| compound | space group | case | theory | remark | result | lab value |
|---|---|---|---|---|---|---|
| UOsSi | #62 | - | r²SCAN | - | formation energy per atom -0.5 eV atom⁻¹ | - |
| Ca2FeTaO6 | #146 | element: Fe | r2SCAN, calibrated | - | ⁵⁷Fe isomer shift 0.50 mm/s | - |
| NaLiB2O4 | #2 | - | r²SCAN | - | net magnetization 0.0 μ_B/atom | - |
| CuCo2O3 | #156 | - | HSE06 | - | average volume per atom 10 Å^3/atom | - |
| Ba2MnAs2 | #72 | double counting: following, kelvin: 600 | PBEsol+DMFT at 600 K | - | magnetic-ion share of the DOS at whichever edge of that gap has the smaller share 1 % | - |
| Cs2RbBiF6 | #225 | - | GGA-PBE | - | crystallographic density D_x 4.50 g/cm3; formation energy with respect to competing phases -24 meV atom⁻¹; crystal binding energy relative to isolated atoms 3.81 eV atom⁻¹ | - |
| ThAs2 | #129 | - | r²SCAN | - | crystallographic density D_x 8.73 g/cm3; formation energy with respect to competing phases 15 meV atom⁻¹; crystal binding energy relative to isolated atoms 5.10 eV atom⁻¹; density of states at the Fermi level 0.30 per eV per atom | - |
| Co(OH)3 | #161 | - | r2SCAN+U+rVV10 | - | theoretical smallest direct gap 2.71 eV | - |
| HgH2 | Cmc21 | - | r2SCAN+D4 | - | formation energy per atom 0.3 eV atom⁻¹ | - |
| CsNiO2 | #227 | - | r2SCAN+U | - | largest atomic magnetic moment 1.77 μB; μ_0M 0.00 T; energy change from FM to the most stable non-FM ordering -491 meV per magnetic atom | - |
| Rb2PaF7 | #15 | - | r2SCAN+rVV10 | - | average volume per atom 16 Å^3/atom | volume 16.35 Å³/atom (100 K, diffraction) |
| Ta2Ni9Zn | #139 | - | r²SCAN | the magnetic order is undecided | net magnetization 0.0 μ_B/atom | - |
| Pb3Zn2F10 | #71 | spin-restricted | r²SCAN | - | theoretical E_gap 4.0 eV | - |
| ZrO2 | #62 | - | HSE06 | - | theoretical E_gap 5.7 eV | ZrO2 (phase not stated): band gap 5.8 eV |
| Li4Mn3H2S6 | #5 | - | r²SCAN | - | theoretical E_gap 2.0 eV | - |
| BaPd2SnAs | #139 | - | r²SCAN | - | net magnetization 0.0 μ_B/atom | - |
| Cs2PdCl4 | #123 | - | r2SCAN+rVV10 | - | average volume per atom 36 Å^3/atom | volume 36.76 Å³/atom (diffraction) |
| LaMoN3 | #99 | - | r2SCAN+D4 | - | formation energy per atom -1.1 eV atom⁻¹ | - |
| RbAu2Br3 | #44 | - | HSE06 | - | theoretical smallest direct gap 3.85 eV | - |
| Hf3In | #160 | - | r²SCAN | - | crystallographic density D_x 12.05 g/cm3; formation energy with respect to competing phases 105 meV atom⁻¹; crystal binding energy relative to isolated atoms 5.45 eV atom⁻¹; density of states at the Fermi level 0.74 per eV per atom | - |
| Gd3S5 | #1 | - | GGA-PBE | - | average volume per atom 22 Å^3/atom | - |
| Cr3F7 | #2 | - | r2SCAN+U | - | crystallographic density D_x 3.53 g/cm3 | - |
| Cs2CuVS4 | Fddd | compare: mixture | PBE against the same mixture | - | PBE decomposition energy E_d (compound minus competing-phase mixture) -27 meV atom⁻¹ | - |
| CaCu4P2 | #136 | - | HSEsol | - | crystallographic density D_x 6.02 g/cm3; formation energy with respect to competing phases -35 meV atom⁻¹ | - |